inverse perovskite Sr₃SnO by PBEsol → cell volume per atom 26.5 Å3/atom
ScGa₃C₃ [P6₃/mmc] by HSE12s → cell volume per atom 12.0 Å3/atom
BaTaNO₂ [P4/mmm] by SCAN → cell volume per atom 13.8 Å3/atom
NiSeTe [P213] by r2SCAN → cell volume per atom 19.5 Å3/atom
wurtzite MgSe [P63mc], -2.25% uniaxial strain along [11-20] by WC → cell volume per atom 26.6 Å3/atom
Ge₄SSe₆Te [P3m1] by r²SCAN+D3(BJ) → cell volume per atom 23.0 Å3/atom
YbFCl [P4/nmm] by SCAN → cell volume per atom 15.5 Å3/atom
PdNi3Ge2 [P4mm] by mBEEF → cell volume per atom 12.6 Å3/atom
CrFe₂Ni₅ [I4/mmm] by r2SCAN (remark: doubtful: it relaxed to a cell whose proportions differ from the given one's by over 8%) → cell volume per atom 11.4 Å3/atom
PdAgGa₂ [P4/mmm] by mBEEF → cell volume per atom 15.4 Å3/atom
Pt5PbP [P4/mmm] by r2SCAN → cell volume per atom 16.5 Å3/atom
YPd₂In₃ [P6/mmm] by r²SCAN+D3(BJ) → cell volume per atom 20.8 Å3/atom
InGa₄PAs₄ [R3m] by GFN1-xTB (tight binding) → cell volume per atom 23.9 Å3/atom
diantimony tritelluride (Sb₂Te₃) [P-3m1], +2% uniaxial strain along [1-100] by HSE06+D3 → cell volume per atom 33.3 Å3/atom [measured: unstrained Sb2Te3 (R-3m): volume = 31.97 Å³/atom (302 K, diffraction)]
PbBeSTe [R3m], at 0.5 GPa by r2SCAN → cell volume per atom 23.8 Å3/atom
MoCo2NiSi5 [Cm] by r2SCAN → cell volume per atom 13.2 Å3/atom
WMn₂GaB₄ [Pmmm] by PBEsol → cell volume per atom 9.1 Å3/atom
C₁₀H₄N₂S₂ [P-1], at 2 GPa by rVV10 → cell volume per atom 11.1 Å3/atom [measured: C10H4N2S2 (P-1) at ambient pressure: volume = 12.78 Å³/atom (173 K, diffraction)]
W2CoPt2Si4 [P3m1] by SOGGA11 → cell volume per atom 16.1 Å3/atom
Bi₄S₂SeTe₃ [Imm2] by BEEF-vdW → cell volume per atom 32.4 Å3/atom
rock-salt gallium monotelluride [Fm-3m], at 4 GPa by HSE06 → cell volume per atom 23.5 Å3/atom [measured: GaTe (C2/m) at ambient pressure: volume = 29.94 Å³/atom (diffraction)]
Mo₆Al₇ [R-3m] by PBEsol → cell volume per atom 14.6 Å3/atom
NaMnVF₆ [P312] by MACE-MPA-0 (machine-learned potential) → cell volume per atom 14.7 Å3/atom
Mg2SbP3 [Cmc21] by HSE06 → cell volume per atom 24.8 Å3/atom
AlMo [R-3m] by PET-OMat-S (machine-learned potential) → cell volume per atom 15.6 Å3/atom
Sc₅Sb₄S [I4/m] by HSE06 → cell volume per atom 23.7 Å3/atom
Hf₃InO [Cmcm] by MACE-MPA-0 (machine-learned potential) → cell volume per atom 17.6 Å3/atom
VMoP₂ [P-6m2] by PET-MAD-S 1.6 (machine-learned potential) → cell volume per atom 13.8 Å3/atom
K₂TeI₂Br₂ [Amm2] by r2SCAN → cell volume per atom 40.9 Å3/atom
KH₂PO₃Se [Cm] by PBEsol → cell volume per atom 14.7 Å3/atom
alpha-molybdenum diboride, -1% uniaxial strain along [1-100] by PBEsol → cell volume per atom 8.6 Å3/atom [measured: unstrained MoB2 (P6/mmm): volume = 8.36 Å³/atom (diffraction)]
PtZrSe₃Te [Pm], -0.75% uniaxial strain along [001] by r²SCAN+rVV10 → cell volume per atom 24.3 Å3/atom